Simulation summary

When ZnCo₄B₄ (Immm) (elements: metals) is calculated with DFT (r2SCAN), the lowest antisite pair formation energy is 1.73 eV.
When BeS (F-43m) is measured, the density is 2.36 g/cm³ (ZnS type). When zinc-blende BeS (F$\bar{4}$3m) is calculated with hybrid DFT (HSE06), the computed direct band gap is 6.81 eV and the ρ$_{calc}$ is 2.38 g/cm3.
When SmWN$_{3}$ (Pna2$_{1}$) is calculated with DFT (r2SCAN), the atomic volume is 12 A^3/atom.
When the Rh$_{2}$Ge$_{3}$Te$_{3}$(10$\bar{1}$1) surface (R$\bar{3}$) is calculated with DFT (r2SCAN) (remark: may be polar), the surface energy γ is 0.7 J m-2.
When Tl2Cd5Te8 (I-4m2) is calculated with r2SCAN+rVV10, the bulk modulus is 33 GPa.
When GaVI$_{2}$Br (Cmcm) is calculated with r2SCAN+rVV10 (remark: the magnetic order is undecided), the maximum local magnetic moment is 2.59 μ_B, the volume magnetization μ$_{0M}$ is 0.23 T and the energy change from FM to the most stable non-FM ordering is 1 meV per magnetic atom.
When Ti$_{2}$TaO$_{2}$N (Amm2) is calculated with DFT (PBEsol), the G is 159 GPa and the Young's modulus (Y) is 395 GPa.
When LiNi$_{8}$Ga$_{3}$O$_{16}$ (C2) is calculated with DFT (r2SCAN), the E$_{form}$ is -1.4 eV atom⁻¹.
When Sc$_{17}$GaTe$_{9}$S$_{18}$ (Imm2) is calculated with HSEsol, the atomic volume is 24 A^3/atom.
When Mg on La's site in BaLaBiBeS5 (P212121) is calculated with the study of a defect (r2SCAN+rVV10, against HSE06's band edges), the ΔH$_{f}$ of the defect at E$_{F}$ = E$_{VBM}$ + E$_{g}$/2 in its most favorable growth limit is 0.99 eV.
When InAl$_{3}$O$_{6}$ (Pna2$_{1}$) is calculated with DFT (r2SCAN), the ρ$_{calc}$ is 4.81 g/cm3, the decomposition energy ΔE$_{d}$ (compound minus competing phases) is 44 meV atom⁻¹ and the cohesive energy (E$_{coh}$) is 5.92 eV atom⁻¹.
When Sc$_{2}$W$_{3}$O$_{12}$ (Ia$\bar{3}$d) is calculated with hybrid DFT (HSE06), the computed band-gap energy is 5.7 eV.
We ran DFT (r2SCAN) on the (112) surface of TbS2 (P21/c) (remark: may be polar) and found that its surface energy γ is 0.7 J m-2.
When Zn$_{3}$Ga$_{6}$Ge$_{2}$SiAs$_{3}$P$_{9}$ (Cm) is calculated with DFT (r2SCAN), the E$_{form}$ is -0.4 eV atom⁻¹.
We ran r2SCAN+U on KFeAs$_{2}$O$_{7}$ (P2$_{1}$/c) and found that its maximum local magnetic moment is 4.03 μ_B, its volume magnetization μ$_{0M}$ is 0.00 T and its energy change from FM to the most stable non-FM ordering is -12 meV per magnetic atom.
When DyAl3C3 (P-6m2) is calculated with r2SCAN+rVV10, the E$_{form}$ is -0.4 eV atom⁻¹.
We ran DFT (r2SCAN) on Li9Ti20N30 (C2/m) and found that its atomic volume is 9 A^3/atom.
When CsMgVO$_{4}$ (Pnma) (start: r²SCAN) is calculated with GW (G0W0 from r2SCAN), the computed band-gap energy is 6.8 eV.
When Nd$_{6}$C$_{5}$O$_{6}$ (P$\bar{1}$) is calculated with DFT (r2SCAN), the E$_{form}$ is -2.2 eV atom⁻¹.
When LaPd6Sn (P4/mmm) is calculated with DFT (r2SCAN), the bulk modulus is 138 GPa.
We ran DFT (r2SCAN) on Li$_{4}$Sc$_{3}$Zr$_{7}$Co$_{8}$Cu$_{3}$Sn$_{6}$Sb$_{4}$ (Cm) and found that its magnetization M is 0.0 μB/atom.
We ran DFT (r2SCAN) on CuPt$_{2}$O$_{3}$ (Cccm) and found that its magnetization M is 0.0 μB/atom.
Experiment gives Cu2ZnGeS4 (I-4) a band gap of 2.25 eV (single crystal, spectroscopic ellipsometry at room temperature) and a band gap of 1.85 eV (kesterite, direct). Experiment gives Cu2ZnGeS4 (orthorhombic, Pmn21) a density of 4.37 g/cm³. We ran hybrid DFT (HSE06) on kesterite CZGeS (#82) and found that its computed direct band gap is 2.00 eV, its computed SOC-corrected band gap is 2.00 eV, its ρ$_{calc}$ is 4.31 g/cm3 and its decomposition energy ΔE$_{d}$ (compound minus competing phases) is -19 meV atom⁻¹.
We ran DFT (r2SCAN) on Hg3Ga2S6 (C2) (no spin) and found that its ρ$_{calc}$ is 5.76 g/cm3 and its cohesive energy (E$_{coh}$) is 2.72 eV atom⁻¹.
When InGeAsS (P6$_{3}$mc) is calculated with hybrid DFT (HSE06), the computed band-gap energy is 1.2 eV.
When the (10-11) surface of HfTi2 (P6/mmm) (slab: large) is calculated with DFT (r2SCAN), the E$_{ads}$(Cl) from r2SCAN is -3.05 eV, the ΔE$_{ads}$(OH) at the r²SCAN level is -2.79 eV and the ΔE(Cl*) − ΔE(OH*) computed with r2SCAN is -0.26 eV.
When Ni$_{10}$Co$_{5}$O$_{16}$ (R$\bar{3}$m) is calculated with r2SCAN+U, the ρ$_{calc}$ is 6.50 g/cm3 and the decomposition energy ΔE$_{d}$ (compound minus competing phases) is 44 meV atom⁻¹.
When LiAgBeSiS$_{4}$ (I$\bar{4}$) is calculated with DFT (r2SCAN), the atomic volume is 19 A^3/atom.
When RhF3 (R-3c) is measured, the formation enthalpy is -143.6 kcal/mol (298 K). We ran DFT (r2SCAN) on RhF3 (R-3c) and found that its E$_{form}$ is -1.8 eV atom⁻¹.
When the Rb$_{4}$TiO$_{4}$(021) surface (C2/c) is calculated with DFT (r2SCAN), the surface energy γ is 0.3 J m-2.
In experiments on MoC (phase not stated), the work function is 3.8 eV. When the MoC(110) surface (Immm) is calculated with DFT (PBEsol), the E$_{vac}$ − E$_{F}$ is 4.3 eV.
When Ba$_{3}$CdSi$_{2}$ (P2$_{1}$/c) is calculated with hybrid DFT (HSE06), the atomic volume is 40 A^3/atom.